Calculated properties

At the r2SCAN level, tetragonal La5Rh15B4 (space group P4/mmm) (remark: the magnetic order is undecided) shows a highest magnetic moment on any atom of 0.16 Bohr magnetons, a magnetisation μ_0M of 0.03 T, a modulus of the electron spin polarization P(E_F) of 10 % and an energy of the lowest non-ferromagnetic order relative to the ferromagnetic state of 0.0 meV per magnetic atom.

According to r2SCAN, tetragonal Ti2Mn (space group I4/mmm) has a cell volume per atom of 14.7 A^3/atom.

According to r2SCAN, C15 LaPt2 (space group Fd-3m) has a cell volume per atom of 19.9 A^3/atom. In experiments on it, the volume is 19.43 Å³/atom (diffraction).

At the r2SCAN+rVV10 level, rhombohedral AlSbO3 (space group R-3) shows a B_0 of 49 GPa.

At the r2SCAN level, monoclinic NaLa2TaO6 (space group P2_1/c) shows a formation energy per atom of -3.35 eV per atom.

At the r2SCAN level, orthorhombic Ti3B4 (space group Immm) shows a cell volume per atom of 9.7 A^3/atom.

At the r2SCAN level, the (331) facet of cubic LiTl2GaF6 (space group Fm-3m) shows a surface energy γ of 0.32 J m-2.

At the r2SCANh level, ZnSnO2 (space group C2/m) shows a formation energy per atom of -1.39 eV per atom.

At the r2SCAN level, hexagonal Ir6Ga3Sn2B2 (space group P-62m) shows a net magnetic moment μ of 0.00 μ_B/atom.

At the r2SCAN level, rhombohedral B6P (space group R-3m) shows a B_0 of 207 GPa. Experiment gives B6P (R-3m) a bulk modulus of 192 GPa (rhombohedral, alpha-boron related, powder, 300 K, synchrotron X-ray diffraction in diamond anvil cell).

According to r2SCAN, the (010) facet of M'-type YTaO4 has an ionisation energy of 7.87 eV.

At the r2SCAN+rVV10 level, tetragonal InSn2Sb (space group I-42d) shows a shear modulus G of 21 GPa and an E of 55 GPa.